DFT results

| Compound | System | Theory | V/N [Å3/atom] | expt. |
|---|---|---|---|---|
| CsCl-type CoGa | +1% (111) biaxial strain | DFT (LDA) | 11.3 | unstrained CoGa (Pm-3m): volume = 11.92 Å³/atom (diffraction) |